DFT results

formula; symmetry; system; functional; remark; result; expt.
Mg2GaAl2; P2/m; -; r2SCAN; -; E_f -0.01 eV atom⁻¹; -
S₇Sn₃TeV; P3m1; on the lattice of Sn3ZrS7Te; rVV10; -; "electronic DOS in a window of about ±0.4 eV centered on the Fermi energy 0.282 states/eV per atom; spin polarization near the Fermi level 59.04 %; maximum site-projected spin moment 1.352 Bohr magnetons"; -
ZrSe5; Cmcm; -; LDA; doubtful; lowest Γ-point phonon frequency excluding acoustic modes (imaginary reported as negative) 15.33 cm-1; -
MnPd2Ga; Fm-3m; -; LDA; -; "electronic DOS in a window of about ±0.2 eV centered on the Fermi energy 0.517 states/eV per atom; mean Fermi speed 5.603 10⁵ m/s; spin polarization near the Fermi level -23.87 %; maximum site-projected spin moment 3.550 Bohr magnetons"; -
F₆HgLiNa; P312; -; HSEsol; -; lowest Γ-point phonon frequency excluding acoustic modes (imaginary reported as negative) -823.1 cm-1; -
KAsF6; R-3; +3% uniaxial strain along [0001]; LDA; -; "total energy per atom referenced to zero strain 2.266 meV/atom; uniaxial stress (tension positive) 1.803 GPa"; -
monoclinic O₂Zr; -; at 15 GPa; PET-OMAD-S (machine-learned potential); -; V/N 10.5 Å³/atom; O2Zr (P21/c) at ambient pressure: volume = 11.73 Å³/atom (298 K, diffraction)
V3S2; I4/mmm; -; rev-vdW-DF2; -; calculated band-gap energy 0.00 eV; -